Computed values

Experiment gives SiC (3C (zinc blende), F-43m) a highest zone-centre phonon of 797.5 cm⁻¹ (292 K, FTIR reflectance). HSE06 predicts that 8H-SiC has a strongest infrared line in HSE06 of 811 cm⁻¹, a strength of the strongest infrared line in HSE06 of 1711 km/mol per formula unit, a strength per volume of all the infrared lines in HSE06 of 126.15 km/mol per Å³, a share of the strongest infrared line in the strength of all, in HSE06 of 66 % and a highest vibration at Γ, without the longitudinal shift, in HSE06 of 979 cm⁻¹.

HSE06 gives Zn3WN4 (space group Pmn21) (remark: with a line 97% as strong at 736 cm⁻¹) a strongest infrared line in HSE06 of 700 cm⁻¹.

HSE06 predicts that Mg2PN3 (space group Cmc2_1) has a strongest infrared line in HSE06 of 997 cm⁻¹, a strength of the strongest infrared line in HSE06 of 1305 km/mol per formula unit, a strength per volume of all the infrared lines in HSE06 of 97.23 km/mol per Å³, a share of the strongest infrared line in the strength of all, in HSE06 of 21 % and a highest vibration at Γ, without the longitudinal shift, in HSE06 of 1021 cm⁻¹.

HSE06 predicts that ZrGe2O6 (space group P-31m) has a strongest infrared line in HSE06 of 471 cm⁻¹, a strength of the strongest infrared line in HSE06 of 2947 km/mol per formula unit, a strength per volume of all the infrared lines in HSE06 of 103.19 km/mol per Å³, a share of the strongest infrared line in the strength of all, in HSE06 of 31 % and a highest vibration at Γ, without the longitudinal shift, in HSE06 of 779 cm⁻¹.